Benchmark for MnHPO3 (P21/c)

Volume: calculated: r2SCAN+U 11.84 Å³/atom | experiment: 11.80 Å³/atom (diffraction)